Computed values

Stillinger-Weber (force field) predicts that Cd8TeSe6S (#216) has a polycrystalline transverse sound velocity of 2.311 km/s and a Debye temperature from elastic constants of 251.7 K. r²SCAN+rVV10 gives a (001)-oriented slab of Nb (thickness of about 12 Å, with substitution of the outermost Nb by Fe) a computed energy band gap of 0.0 eV. PBEsol gives Cd2As3I(001) (#15) (15.6 Å slab) a work function Φ of 4.8 eV. r2SCAN gives CdHgSSe (P3m1) an a-axis lattice constant of 4.274 angstrom, a lattice parameter c of 6.965 angstrom, a crystallographic density Dx of 6.391 g/cm3, an average distance from each atom to its closest neighbor of 2.585 angstrom and a shortest interatomic distance d_min of 2.554 angstrom. MACE-MPA-0 (machine-learned potential) gives the cadmium tin phosphide CdSnP2 (#160) a Voigt–Reuss–Hill shear modulus of 14.46 GPa, a Hill Young's modulus EH of 39.76 GPa, an elastic stiffness constant C11 of 79.85 GPa, an elastic stiffness constant C12 of 51.48 GPa, an elastic stiffness constant C13 of 32.02 GPa and an elastic stiffness constant C33 of 87.78 GPa. revPBE+D3(BJ) predicts that In2AlP2As (Cm) has an E_form of -0.3 eV/atom. HSE06 predicts that P_O (site 1 of 3) in MgSc2GeO6 (#14) (1/24 substitution) has a computed occupied-unoccupied gap of 2.140 eV, a total magnetization of the cell of 1 μB and a highest spin moment of any atom of 0.329 μB. LDA gives a (001) slab of sodium tin sulfide Na4SnS4 (#114) (10.4 Å slab) a computed min. direct gap of 1.988 eV. r²SCAN+D3(BJ) predicts that As_Se (site 3 of 3) in Ga4Se3S (#6) (1/12 substitution) has an a-axis lattice constant of 6.462 angstrom, a b of 3.732 angstrom, a lattice parameter c of 8.079 angstrom, an average distance from the dopant site to its 3 nearest neighbors of 2.393 angstrom and a volume change per atom of -1.121 %. PBE gives Sn3GeSi2 (Imm2) (remark: doubtful) a N(E) within ~0.2 eV of EF of 0.066 states/eV per atom. r²SCAN+D3(BJ) gives Hf3ZrSe8 (C2/m) an a-axis lattice constant of 12.38 angstrom, a b of 7.511 angstrom, a lattice parameter c of 6.500 angstrom, a crystallographic density Dx of 6.913 g/cm3, an average distance from each atom to its closest neighbor of 2.664 angstrom and a β (conventional cell) of 90.01 degrees. PBE predicts that the indium scandium aluminum nitride In2ScAlN4 (#10) has an electron effective mass of 0.14 m0. r²SCAN+D3(BJ) predicts that Sb substituting for Nb in 3R-NbS2 (R3m) (25% Sb) has an a-axis lattice constant of 3.442 angstrom, a lattice parameter c of 18.10 angstrom, an average distance from the dopant site to its 6 nearest neighbors of 2.657 angstrom and a volume change per atom of 6.574 %. When Mg3Au (P63/mmc) is measured, the volume is 19.72 Å³/atom (diffraction). PBE predicts that the Mg-Au compound Mg3Au (#194) has an atomic volume of 20 Å^3/atom. LDA gives a (11-20) slab of bismuth antimonide BiSb (#160) (8.8 Å slab) an average distance from each atom to its closest neighbor of 2.961 angstrom, a distance between the top and bottom atomic planes of the slab of 6.996 angstrom and a shortest interatomic distance d_min of 2.956 angstrom. PBEsol predicts that F_O (site 3 of 3) in MgSiO3 (#12) (1/18 substitution) has an a-axis lattice constant of 12.52 angstrom, a b of 2.958 angstrom, a lattice parameter c of 5.566 angstrom, a mean shortest interatomic distance from the doping site of 1.806 angstrom and a volume change per atom of 0.985 %. HSE06 gives a sheet of Janus SnSSe (P3m1) (3 layers) a computed min. direct gap of 1.728 eV. SevenNet-0 (machine-learned potential) gives the (0001) surface of ilmenite-type LiTaO3 (R-3) (19.3 Å film) a surface formation energy of 0.3 J m-2. PBEsol predicts that the (010) surface of Fe2Co (Fmmm) (9.9 Å film) has a surface formation energy of 2.7 J m-2. Measurements on Ga2O3 (β) find an electron affinity of 4 eV (bulk). HSE06@PBE predicts that the (0001) surface of α-Ga2O3 (R-3c) (9.0 Å film) has an electron affinity of 3.6 eV. PBE predicts that Ti_Fe (site 1 of 2) in bismuth iron aluminum oxide BiFe2AlO6 (#146) (1/8 substitution) has an a-axis lattice constant of 5.260 angstrom, a lattice parameter c of 14.20 angstrom, an average distance from the dopant site to its 6 nearest neighbors of 1.999 angstrom and a volume change per atom of 0.616 %. PBE0@PBE gives Ge3N4 (#220) a computed largest energy gap near the Fermi level of 3.588 eV and a computed occupied-unoccupied gap of 3.588 eV. PBE predicts that the (001) surface of InScO3 (C2/m) (19.9 Å film) has an average distance from each atom to its closest neighbor of 2.091 angstrom, a distance between the top and bottom atomic planes of the slab of 17.74 angstrom and a shortest interatomic distance d_min of 2.000 angstrom. PBE gives V_Sn^0 (site 1 of 2) in Ni-Ag-Cu-Sn compound Ni3AgCu2Sn2 (#65) (32-atom simulation cell) an average outward relaxation of the first-neighbor shell around the defect of -0.096 angstrom and a maximum displacement of a host atom from its unrelaxed position of 0.386 angstrom.